{"compound": "BaTh6Pt3", "space_group": "P6_3mc", "method": "DFT (r2SCAN)", "formation energy [eV atom⁻¹]": -0.6}
{"compound": "elpasolite K2NaInF6", "method": "DFT (PBE)", "formation energy [eV atom⁻¹]": -2.7}
{"compound": "BaLaGaO4", "space_group": "Pnma", "method": "HSEsol", "formation energy [eV atom⁻¹]": -2.9}
{"compound": "ordered SrMnSb0.5As1.5", "space_group": "Imm2", "method": "r2SCAN+rVV10", "formation energy [eV atom⁻¹]": -0.9}
{"compound": "2H-CuCrO2", "method": "r2SCAN+U", "formation energy [eV atom⁻¹]": -1.7, "lab value": "CuCrO2 (delafossite 3R, R-3m): formation enthalpy = -670.8 kJ/mol, or -1.738 eV/atom (powder, 298 K, third-law analysis of literature emf data with measured heat capacity)"}
{"compound": "OsReO4", "space_group": "P2_12_12", "method": "DFT (r2SCAN)", "formation energy [eV atom⁻¹]": -1.3}
{"compound": "Mn2Co3IrSi2", "space_group": "P-4m2", "method": "DFT (r2SCAN)", "formation energy [eV atom⁻¹]": -0.5}
{"compound": "antiperovskite Ti3InC", "method": "DFT (PBE)", "formation energy [eV atom⁻¹]": -0.6}
{"compound": "TlBrF2", "space_group": "C2/m", "method": "optB86b-vdW", "formation energy [eV atom⁻¹]": -1.4}
{"compound": "ZrSb2", "space_group": "Pnnm", "method": "DFT (r2SCAN)", "formation energy [eV atom⁻¹]": -0.6}
{"compound": "RbAl(SeO4)2", "space_group": "C2/m", "method": "DFT (r2SCAN)", "formation energy [eV atom⁻¹]": -1.4}
{"compound": "ScIr3B2", "space_group": "P-62m", "method": "DFT (PBE)", "formation energy [eV atom⁻¹]": -0.6}